{"formula": "In₂Ni", "sg": "#140", "xc": "DFT (PBE)", "volume [A^3/atom]": 19.1}
{"formula": "CsCl-type AuZn", "experimental value": "volume = 16.23 Å³/atom (diffraction)", "xc": "AM05", "volume [A^3/atom]": 15.2}
{"formula": "RuNiSi₄", "sg": "#123", "xc": "DFT (PBEsol)", "volume [A^3/atom]": 13.9}
{"formula": "LaAl₂Ge₂", "sg": "#164", "case": "-2% uniaxial strain parallel to [0001]", "experimental value": "unstrained LaAl2Ge2 (P-3m1): volume = 22.43 Å³/atom (diffraction)", "xc": "AM05", "volume [A^3/atom]": 21.8}